Calculated properties

Heusler-type Mn3Si, +0.5% biaxial strain in the (001) plane by PBEsol+DMFT -> calculated band gap 0.0 eV [experimental value: unstrained Mn3Si (Fm-3m): band gap 0 eV (a metal, no gap)]
CoPtRu5W5 (Imm2), on the lattice of Nb5CoRu5Pt by hybrid DFT (HSE06) -> calculated band gap 0.0 eV
Ba2CoO2S2Zn (P3m1), on the lattice of Sr2CoZnO2S2 by hybrid DFT (HSE06) -> calculated band gap 3.0 eV
thortveitite-type O7Sc2Si2 by HISS+SOC -> calculated band gap 7.4 eV
Cu4InGaAl2S8 (Amm2), +2% uniaxial strain along [100], other dimensions held by DFT (LDA) -> calculated band gap 0.5 eV
AuCaGeZn2 (I4mm) by TM -> calculated band gap 0.0 eV
HfPbS3 (R-3) by hybrid DFT (HSE06) -> calculated band gap 1.8 eV
CTe2 (Pbcn), at 0.5 GPa by HSE06+D3(BJ) -> calculated band gap 0.6 eV
Co3Ga (Immm) by PBEsol+DMFT -> calculated band gap 0.0 eV
GdNSc2Zn (P4/mmm), at 10 GPa by hybrid DFT (HSE06) -> calculated band gap 0.0 eV
Cr4Mo (R-3m), on the lattice of V4Mo by hybrid DFT (HSE06) -> calculated band gap 0.0 eV
HfNbS3Te (P3m1) by hybrid DFT (HSE06) -> calculated band gap 0.0 eV
Cl2H5N (Imm2) by DD-PBE0 -> calculated band gap 8.8 eV
ordered BiSb2O4Br0.5Cl0.5 (I4/mmm) by hybrid DFT (HSE06) -> calculated band gap 1.5 eV
C4TaTi2V3 (P-3m1), at 12 GPa by hybrid DFT (HSE06) -> calculated band gap 0.0 eV
CuGaMnS3 (P1), spins up-up-down-down by mBEEF -> calculated band gap 0.9 eV